Calculated properties

Crystal; Symmetry; Functional; Result; observed
CrSCl; No. 160; r2SCAN+rVV10 shifted to the HSE06 gap; "ordinary refractive index at 589 nm 2.62; refractive index for 589 nm light polarised parallel to the c-axis 2.28"; -
Li3TbSc2Se6; No. 12; r2SCAN shifted to the HSE06 gap; "refractive index at 589 nm normal to the ab plane 2.64; refractive index at 589 nm for light polarized along b 2.87; n_a(589 nm) 2.87"; -
Rb2ReCl4F2; No. 12; r2SCAN+rVV10 shifted to the HSE06 gap; "n(589 nm) at 50° from the a axis 1.67; refractive index (589 nm, 39° from c) 1.84; principal refractive index at 589 nm approximately along b* 1.86"; -
RbAtF; No. 139; r2SCAN+rVV10 shifted to the HSE06 gap; "ordinary refractive index at 589 nm 1.83; refractive index for 589 nm light polarised parallel to the c-axis 2.47"; -
CaYAgTe3; No. 11; r2SCAN+rVV10 shifted to the HSE06 gap; "refractive index (589 nm, 5° from c) 3.24; refractive index at 589 nm for light polarized along b 3.37; refractive index at 589 nm nearly normal to the bc plane 3.43"; -
(NH4)2CuBr4·2H2O; No. 136; r2SCAN+rVV10 shifted to the HSE06 gap; "ordinary refractive index at 589 nm 1.84; refractive index for 589 nm light polarised parallel to the c-axis 1.76"; refractive index = 1.77 (powder, at 589 nm, in the basal plane, grain immersion in white light), refractive index = 1.725 (powder, at 589 nm, along c, grain immersion in white light)
CsRb2Ag3P2; R-3m; r2SCAN+rVV10 shifted to the HSE06 gap; "ordinary refractive index at 589 nm 3.34; refractive index for 589 nm light polarised parallel to the c-axis 2.99"; -
K3ScSb2Se6; No. 12; r2SCAN+rVV10 shifted to the HSE06 gap; "refractive index at 589 nm normal to the ab plane 2.98; n_a(589 nm) 4.28; refractive index at 589 nm for light polarized along b 4.31"; -